{"compound": "rhombohedral InAlO₃", "space_group": "R3c, no. 161", "system": "biaxial ε_∥ = +0.5%, (101̄0) plane", "method": "HSE06@PBE", "calculated smallest direct gap [eV]": 3.772}
{"compound": "monoclinic GaAlB₂N₄", "space_group": "Cm, no. 8", "system": "-3% strain applied along the [001] axis", "method": "PBE0@PBE", "calculated smallest direct gap [eV]": 6.156}
{"compound": "hexagonal Rb₅AgSe₃", "space_group": "P6̄2m, no. 189", "method": "GGA-PBE", "volume [Å³ per atom]": 42.6}
{"compound": "Y3Sc2AlN6", "space_group": "P3m1", "system": "-1.2% uniaxial strain along [11-20]", "method": "PET-OMat-S (machine-learned potential)", "energy relative to the unstrained cell [meV/atom]": 1.476, "uniaxial stress, positive in tension [GPa]": -3.141}
{"compound": "Pb2FeNbO6", "space_group": "P4/mmm", "system": "+0.5% biaxial strain in the (100) plane", "expt.": "unstrained PbNb0.5Fe0.5O3 (alloy, rhombohedral perovskite, R3m): density = 8.47 g/cm³ (ceramic, 298 K, X-ray density, X-ray diffraction)", "method": "GGA-PBE", "lattice constant c [Å]": 8.244, "density [g/cm³]": 8.336, "mean distance to the nearest neighbour [Å]": 2.131, "shortest distance from Pb to its first shell of neighbours [Å]": 2.683, "longest distance from Pb to its first shell of neighbours [Å]": 3.065, "strain normal to the (100) plane [%]": -0.339}
{"compound": "MnFeNi6", "space_group": "P4/mmm", "system": "+0.5% biaxial strain in the (100) plane", "method": "DFT-LDA", "calculated band gap [eV]": 0.00}
{"compound": "tetragonal CdZn₄Se₅", "space_group": "I4̄m2, no. 119", "method": "PET-OMat-S (machine-learned potential)", "energy of formation [eV per atom]": -0.69}
{"compound": "hexagonal Li₆NBi", "space_group": "P6̄m2, no. 187", "method": "PET-OMat-S (machine-learned potential)", "energy of formation [eV per atom]": -0.23}
{"compound": "In2AlBi3", "space_group": "P3m1", "method": "GGA-PBE", "remark": "doubtful", "density of states within about 0.2 eV of the Fermi level [states/eV per atom]": 0.071}
{"compound": "R8 elemental silicon", "space_group": "R3̄, no. 148", "expt.": "Si (Fd-3m): volume = 20.02 Å³/atom (300 K, diffraction)", "method": "GGA-PBEsol", "volume [Å³ per atom]": 17.8}
{"compound": "GeSi3O8", "space_group": "P2/m", "system": "-1.2% uniaxial strain along [100]", "method": "PET-OMat-S (machine-learned potential)", "volume [Å³ per atom]": 8.4}
{"compound": "orthorhombic hafnium(IV) oxide", "space_group": "Pca2₁, no. 29", "system": "+0.8% strain applied along the [010] axis", "expt.": "unstrained HfO2 (monoclinic, P21/c): smallest direct gap = 5.61 eV (powder, 300 K, diffuse reflectance)", "method": "HSE06@PBE", "calculated smallest direct gap [eV]": 6.613}
{"compound": "hexagonal aluminium nitride", "space_group": "P6₃/mmc, no. 194", "method": "rev-vdW-DF2", "hole mass (harmonic mean over directions) [m_e]": 1.944}
{"compound": "trigonal CaPb₂AsBi", "space_group": "P3m1, no. 156", "method": "PET-OMAD-S (machine-learned potential)", "remark": "without LO-TO splitting", "top optical phonon [cm⁻¹]": 121}
{"compound": "CdMgGa4O8", "space_group": "F-43m", "system": "+1% biaxial strain in the (001) plane", "method": "GGA-PBEsol", "energy relative to the unstrained cell [meV/atom]": 1.050, "mean in-plane stress, positive in tension [GPa]": 1.663}
{"compound": "cubic perovskite CsHgF₃", "method": "GGA-PBE", "remark": "without LO-TO splitting", "top optical phonon [cm⁻¹]": 320}
{"compound": "tetragonal Li₂PbTiO₄", "space_group": "I4̄m2, no. 119", "method": "GGA-PBE", "volume [Å³ per atom]": 12.7}
{"compound": "monoclinic Pt₃NiGe₂Si₂", "space_group": "Pm, no. 6", "system": "(001) in-plane biaxial strain of -4.5%, no out-of-plane cell relaxation", "method": "GGA-PBE", "density of states within about 0.2 eV of the Fermi level [states/eV per atom]": 0.288, "energy relative to the unstrained cell [meV/atom]": 78.84, "mean in-plane stress, positive in tension [GPa]": -20.42}
{"compound": "tetragonal Ti₂PtCu", "space_group": "P4/mmm, no. 123", "method": "SevenNet-l3i5 (machine-learned potential)", "bulk modulus [GPa]": 154}
{"compound": "rock salt yttrium monoantimonide", "expt.": "bulk modulus = 58 GPa", "method": "GGA-PBE", "bulk modulus [GPa]": 61}
{"compound": "rhombohedral silver indium disulfide", "space_group": "R3̄m, no. 166", "method": "GGA-PBEsol", "density of states within about 0.2 eV of the Fermi level [states/eV per atom]": 0.148}
{"compound": "Ba2GaTaO6", "space_group": "P4/mmm", "system": "-1.2% biaxial strain in the (100) plane", "method": "GGA-PBEsol", "energy relative to the unstrained cell [meV/atom]": 3.846, "mean in-plane stress, positive in tension [GPa]": -4.034}
{"compound": "orthorhombic ZrHfH₂", "space_group": "Pmm2, no. 25", "method": "GGA-PBEsol", "density of states within about 0.4 eV of the Fermi level [states/eV per atom]": 0.518}
{"compound": "cubic NbAg₃", "space_group": "Pm3̄m, no. 221", "method": "GGA-PBE", "volume [Å³ per atom]": 18.3}
{"compound": "MnCoTi2O6", "space_group": "R3", "method": "SCAN", "density of states within about 0.2 eV of the Fermi level [states/eV per atom]": 0.336, "spin polarisation near the Fermi level [%]": 100, "largest spin moment on one atom [μB]": 3.983}
{"compound": "rhombohedral ZrGe₂N₄", "space_group": "R3m, no. 160", "system": "under uniaxial strain of +3% in the [0001] direction, other dimensions fixed", "method": "GGA-PBEsol", "mean distance to the nearest neighbour [Å]": 1.984, "shortest distance from Ge to its first shell of neighbours [Å]": 1.870, "longest distance from Ge to its first shell of neighbours [Å]": 2.124}
{"compound": "CsCl-type MgRh", "space_group": "Pm-3m", "method": "GGA-PBEsol", "bulk modulus [GPa]": 130}
{"compound": "orthorhombic Pb₂TiSnO₆", "space_group": "Pmm2, no. 25", "system": "under 2 GPa", "method": "GGA-PBEsol", "mean electron mass [electron masses]": 0.60}
{"compound": "MgTiO3", "space_group": "P4mm", "system": "at 5 GPa", "expt.": "MgTiO3 (R-3) at ambient pressure: band gap = 3.7 eV (298 K)", "method": "SCAN", "calculated smallest direct gap [eV]": 3.702}
{"compound": "Na2CaSiO4", "space_group": "I-42m", "method": "r2SCAN meta-GGA", "calculated smallest direct gap [eV]": 5.247}
{"compound": "orthorhombic CdSnMgO₃", "space_group": "Pmm2, no. 25", "method": "HSE06 hybrid DFT", "calculated band gap [eV]": 1.28}
{"compound": "monoclinic NbS₂Cl₂", "space_group": "C2/m, no. 12", "system": "-2.4% strain applied along the [001] axis", "method": "WC", "remark": "doubtful", "mean electron mass [electron masses]": 1.94}